First-principles data

Compound; Symmetry; Case; experiment; Method; Remark; Result
PbSeO3; P21/m; -; -; PBE+rVV10L; -; direction-averaged hole mass mh (harmonic mean) 2.012 m0
CuI; No. 156; two-dimensional (2D) nanosheet, 3 layers; -; PBE+D3(BJ); -; direction-averaged hole mass mh (harmonic mean) 0.510 m0
HfSiC₂; No. 160; -; -; GGA-PBEsol; doubtful; direction-averaged hole mass mh (harmonic mean) 1.130 m0
MoSeTe; No. 186; -; -; rev-vdW-DF2; -; "direction-averaged hole mass mh (harmonic mean) 1.176 m0; VRH shear modulus G 33.71 GPa; aggregate Young's modulus Y (VRH) 81.27 GPa; stiffness matrix element C11 149.9 GPa; stiffness matrix element C12 35.33 GPa"
epsilon-GaSe; -; -; hole mass = 1.1 m_e (epsilon (AB stacking), in the basal plane, 85 K, ARPES); PBE+D3; -; direction-averaged hole mass mh (harmonic mean) 0.195 m0
ordered Cd₀.₂₅Mg₀.₂₅Zn₀.₅O; No. 6; -; -; GGA-PBEsol; -; "direction-averaged hole mass mh (harmonic mean) 0.529 m0; VRH shear modulus G 32.93 GPa; aggregate Young's modulus Y (VRH) 90.89 GPa; maximum zone-centre vibrational frequency of the computational cell 556.0 1/cm; mixing energy relative to CdZn₃O₄ and CdMg₃O₄ in the Pm structure -1.782 meV per atom; ν_VRH 0.380"
ordered HfSnS₁.₅Se₂.₅; No. 8; two-dimensional (2D) nanosheet, 2 layers; -; PBE+D3(BJ); -; direction-averaged hole mass mh (harmonic mean) 0.343 m0
ordered Cs₀.₅K₀.₅Br; No. 166; -; -; WC; -; direction-averaged hole mass mh (harmonic mean) 1.405 m0